First-principles data

DFT-PBE predicts that F substituting for O (F_O) (site 1 of 6) in HfZr3O8 in Pmm2 (12.5% F) has a net spin moment of the cell of 0.987 μB and a largest spin moment on one atom of 0.138 μB.
PBE+D3(BJ) predicts that a neutral Bi vacancy (next to 6 Se) in laitakarite (Bi4Se3) in R-3m (28-atom cell) has a mean outward shift of the defect site's first shell of neighbours of 0.067 Å and a largest shift of a host atom of 0.243 Å.
PET-OMAD-S (machine-learned potential) predicts that In substituting for Al (In_Al) in AlGa3Sb4 in P-43m (1 in 4) has a substitution energy of 0.15 eV.
DFT-PBE predicts that Na7LiB4O10 in P1 has an electron effective mass of 0.54 electron masses.
optB88-vdW predicts that neutral H at an interstitial site (H_i) in WGe2 in I4/mmm (48-atom cell, W-rich) (remark: doubtful: it includes the strain energy of another functional's geometry) has a formation energy of 1.33 eV.
DFT-PBE gives the (0 1 0) face of TiSi in Cmmm (6.2 Å film) a work function of 3.56 eV.
DFT-r2SCAN gives AuTl2 in I4/mcm a lattice constant a of 7.339 Å and a lattice constant c of 5.697 Å. In the lab, it shows a = 7.26, c = 5.6 Å (diffraction).
DFT-PBEsol gives B substituting for C (B_C) (site 3 of 3) in Nb2Si3C5 in Imm2 (20% B) a density of states within about 0.4 eV of the Fermi level of 0.349 states/eV per atom.
DFT-PBEsol gives the (1 0 0) face of Al3B2P5 in Imm2 (7.2 Å film) (remark: doubtful: it includes the strain energy of another functional's geometry) a surface energy of 0.98 J/m².
DFT-PBEsol gives the (1 0 0) face of HfTiGe2Si2 in C2 (8.7 Å film) a surface energy of 1.74 J/m².
DFT-PBE gives CuIn2O4 in Fd-3m a density of states within about 0.4 eV of the Fermi level of 0.493 states/eV per atom, a spin polarisation near the Fermi level of -76.28 % and a largest spin moment on one atom of 0.593 μB.
DFT-PBE gives CsRbSr2Cl6 in Amm2 a formation energy of -2.35 eV per atom.
PBE+D3(BJ) predicts that a two-dimensional (2D) nanosheet of PdTiMoSe6 in Cm (1 layer) has a mean distance to the nearest neighbour of 2.512 Å, a height between the outermost atoms of 3.924 Å, a lattice constant a of 3.244 Å and a lattice constant b of 18.51 Å.
HSE06@PBE gives ZrGe3Si2N8 in R-3m a calculated widest gap near the Fermi level of 2.388 eV and a calculated gap between filled and empty levels of 2.388 eV.
DFT-PBE predicts that the (001) surface of SrLaI4 in C2/c (6.2 Å film) has a calculated band gap of 0.37 eV.
PBE+D3 gives a neutral O vacancy (site 2 of 2) in SnO2 in Pbca (48-atom cell, Sn-rich) (remark: doubtful: it includes the strain energy of another functional's geometry) a formation energy of 1.17 eV.
DFT-r2SCAN gives a (001) film of SrTe (about 13 Å thick, with Ba for the outermost Sr) an ionization energy of 4.19 eV.
DFT (LDA) predicts that a two-dimensional (2D) nanosheet of MoSeTe in Cm (3 layers) (remark: doubtful: it includes the strain energy of another functional's geometry) has a cleavage energy of 0.20 J/m².
DFT-r2SCAN gives Ga substituting for Hg (Ga_Hg) in CsCl-type CaHg (1 in 16) a density of states within about 0.4 eV of the Fermi level of 0.562 states/eV per atom.
r2SCAN+D3(BJ)-ATM predicts that a sheet of HAlSO (remark: doubtful: the cell and its end members may not have kept one structure) has an energy of mixing from HAlO2 and HAlS2 as such sheets of -16.22 meV/atom.
rev-vdW-DF2 predicts that GeSb2Se2Te2 in R3m (remark: doubtful: the gap is so narrow that the bands may be inverted) has an electron effective mass of 0.13 electron masses.
PET-OMat-S (machine-learned potential) predicts that a neutral Ge-on-Si antisite (site 1 of 2) in GeSi3O8 in Cmmm (24-atom cell, from the pure elements) has a formation energy of 3.21 eV.
DFT-r2SCAN gives the (10-10) face of CoF3 in R-3c (7.4 Å film) (remark: not the ground state) an ionization energy of 8.67 eV.
PET-MAD-S 1.6 (machine-learned potential) predicts that K5Sr2Sb3 in I4/mmm has a bulk modulus of 18 GPa.